DFT results

At the HSE06 hybrid DFT level, the (10-10) surface of Ti2Co3Si (P63/mmc) (12.4 Å film) shows a computed electronic band gap of 0.00 eV.

According to HISS, the (110) surface of ZrTiCoPd (P4mm) (4.2 Å film) has a computed electronic band gap of 0.00 eV.

At the sX-LDA level, an ordered PbSnS0.5Se1.5(110) slab (No. 99) (t_film = 11.9 Å) shows a computed electronic band gap of 0.85 eV.

According to HSE12, an ordered Sc0.5In0.25Al0.25N(110) slab (No. 123) (t_film = 4.4 Å) has a computed electronic band gap of 1.80 eV.

According to DFT-LDA, a SrTiIr(100) slab (No. 129) (t_film = 6.4 Å) has a computed electronic band gap of 0.00 eV.

At the DFT-LDA level, a (110) film of Fe2Ge (about 11 Å thick, with Co for the outermost Fe) shows a computed electronic band gap of 0.00 eV.

At the r2SCAN meta-GGA level, the (100) surface of RbLi2F3 (I4/mmm) (7.7 Å film) shows a computed electronic band gap of 6.65 eV.

At the GGA-PBEsol level, the (100) surface of RuCo2Ni2 (C2/m) (7.2 Å film) shows a computed electronic band gap of 0.00 eV.

At the HSE06 hybrid DFT level, the (10-10) surface of Y2Co3Ge (P63/mmc) (9.0 Å film) shows a computed electronic band gap of 0.00 eV.

According to HISS, a CaPtP(110) slab (No. 26) (t_film = 3.8 Å) has a computed electronic band gap of 1.04 eV.

According to HSE06 hybrid DFT, an ordered Ga0.2Al0.8N(110) slab (No. 87) (t_film = 4.6 Å) has a computed electronic band gap of 2.58 eV.

At the MS-PBEl level, Mn2Fe4GeGa (Amm2) shows a computed electronic band gap of 0.00 eV.

At the HSE06 hybrid DFT level, a (110) film of Ca4Al2N (about 8 Å thick (on the ordered crystal's own axes), with Ba for the outermost Ca) shows a computed electronic band gap of 0.00 eV.

According to r2SCAN meta-GGA, PdAl4Si (No. 141) has a computed electronic band gap of 0.00 eV.

At the HSE06+D3(BJ) level, AlSI (Pmn21) shows a computed electronic band gap of 2.07 eV.

According to HSE06+D3, Y2CBr2 (R-3m) has a computed electronic band gap of 1.62 eV.

According to r2SCAN+D3(BJ), Hf2TiSe2Te4 (No. 12) has a computed electronic band gap of 0.00 eV.

According to HISS, a LaYBi(100) slab (No. 129) (t_film = 11.5 Å) has a computed electronic band gap of 0.00 eV.

According to r2SCAN meta-GGA, LaBiO4 (I41/a) has a computed electronic band gap of 1.57 eV.

At the HSE06 hybrid DFT level, the (11-20) surface of AgSnBi (R-3m) (9.0 Å film) shows a computed electronic band gap of 0.00 eV.

At the r2SCAN meta-GGA level, a Ta2Co2AlSb(110) slab (No. 122) (t_film = 8.2 Å) shows a computed electronic band gap of 0.00 eV.

At the r2SCAN meta-GGA level, a Bi3AsS3(010) slab (No. 11) (t_film = 8.2 Å) shows a computed electronic band gap of 0.81 eV.

According to r2SCAN+rVV10, the (10-11) surface of RaAs2O6 (P-31m) (10.4 Å film) has a computed electronic band gap of 3.61 eV.

According to HISS+SOC, an ordered Cs0.5Rb0.5HCl2(100) slab (No. 97) (t_film = 7.2 Å) has a computed electronic band gap of 7.03 eV.

At the GGA-PBEsol level, a Cs2TeCl4Br2(100) slab (No. 139) (t_film = 15.1 Å) shows a computed electronic band gap of 2.31 eV.

At the HISS level, a Cd3STe2(11-20) slab (No. 156) (t_film = 8.9 Å) shows a computed electronic band gap of 2.52 eV.

According to WC, a sheet of In2TeSe (P63mc) (2 layers) has a computed electronic band gap of 0.76 eV.

At the r2SCAN+D3(BJ) level, PdGeSe4 (No. 10) shows a computed electronic band gap of 0.00 eV.

According to HSE06 hybrid DFT, a Heusler ScAu2Al(110) slab (t_film = 6.9 Å) has a computed electronic band gap of 0.00 eV. As measured, bulk ScAu2Al (Fm-3m) has a band gap of 0 eV (a metal, no gap).

According to HISS, the (100) surface of TiCo2NiSi2 (Pmn21) (5.4 Å film) has a computed electronic band gap of 0.00 eV.

According to HSE06 hybrid DFT, a Sr6Pt2Au(11-20) slab (No. 162) (t_film = 14.8 Å) has a computed electronic band gap of 0.00 eV.

According to optPBE-vdW, a RhPt2Zn(100) slab (No. 139) (t_film = 7.7 Å) has a computed electronic band gap of 0.00 eV.